With MACE-MPA-0 (machine-learned potential), we obtain for CaF2-type cobalt disilicide a Hill shear modulus of 72.91 GPa, a Hill Young's modulus E_H of 194.3 GPa, a C11 of 240.9 GPa, a C12 of 170.0 GPa and a C44 of 117.6 GPa. In experiments on it, the Young's modulus is 160 GPa, the C11 is 225 GPa (single crystal, 298 K, ultrasonic), the C12 is 138 GPa (single crystal, 298 K, ultrasonic) and the C44 is 84 GPa (single crystal, 298 K, ultrasonic).
Calculations on an atomically thin sheet of AlBAs₂ (fixed AlBP₂ cell) with PBE+D3(BJ) yield an electron affinity χ of 3.33 eV.
With DFT (LDA), we obtain for zincblende tin carbide a Hill shear modulus of 93.05 GPa, a Hill Young's modulus E_H of 229.9 GPa, a C11 of 223.9 GPa, a C12 of 105.1 GPa and a C44 of 125.8 GPa.
Calculations on AlInAsSb in Pmm2 with DFT-PBEsol yield a min. optical phonon freq. at Γ (imag. as negative) of 53.62 cm⁻¹.
With DFT-PBEsol, we obtain for Tl2CdGeTe4 in I-42m a density of 7.575 g/cc, an average nearest-neighbor distance ⟨d_NN⟩ of 2.865 Å, a cell length a of 8.309 Å, a lattice parameter c of 7.012 Å and an average distance from the Cd site to its 4 nearest neighbors of 2.840 Å. Measurements on it find a = 8.383 Å.
With DFT-PBEsol, we obtain for cubic spinel zinc indate (remark: doubtful) a ⟨ε_∞⟩ of 4.779 and a mean long-wavelength refractive index of 2.186.
Calculations on AlInO3 in P63/mmc with DFT (LDA) yield a min. optical phonon freq. at Γ (imag. as negative) of 94.01 cm⁻¹, a ⟨ε_∞⟩ of 3.929, a mean long-wavelength refractive index of 1.982 and an optical anisotropy Δn (n_e − n_o) of -0.061.
Calculations on 2H-silicon carbide (biaxially strained by +0.75% in the (0001) plane) with Vashishta (force field) yield a min. optical phonon freq. at Γ (imag. as negative) of 265.4 cm⁻¹.
Calculations on MgZnO₂ in Pmc2₁ ([001]–[100] shear strain: +3%) with DFT-PBEsol yield a strain-induced change in total energy of 1.415 meV per atom and a τ_shear of 1.275 GPa.
With MACE-MPA-0 (machine-learned potential), we obtain for NaBiH₆ in R3̄ (biaxially strained by +1.5% in the (0001) plane) a strain-induced change in total energy of 0.326 meV per atom and an average in-plane stress (σ_xx + σ_yy)/2 (tensile > 0) of 0.242 GPa.
With DFT-PBEsol, we obtain for TiNbCo₄Al₂ in P4/mmm a density of states N(E) averaged over approximately E_F ± 0.2 eV of 0.512 states/eV per atom, a spin polarization P close to the Fermi level of 69.97 % and a maximum local spin moment of 0.784 Bohr magnetons.
Calculations on AlInGa₂O₆ in P3̄m1 with DFT-PBE yield a calculated E_g^dir of 2.322 eV.
Calculations on monoclinic Li2ZrO3 in C2/c (-0.5% biaxial strain in the (001) plane) with RPBE yield a calculated E_g^dir of 3.885 eV. As measured, unstrained Li2ZrO3 (C2/c) has a smallest direct gap of 5.5 eV (powder, UV-vis diffuse reflectance).
With DFT (LDA), we obtain for Ge2SbGaTe5 in P3m1 (at 4 GPa) a calculated band gap of 0.00 eV.
With DFT-PBEsol, we obtain for α-pentatantalum trisilicide (biaxially strained by +2.4% in the (001) plane) a lattice strain perpendicular to the (001) planes of -1.738 %.
Calculations on Hf₃TaC₄ in R3̄m with PET-OMat-S (machine-learned potential) yield an E_form of -0.95 eV atom⁻¹.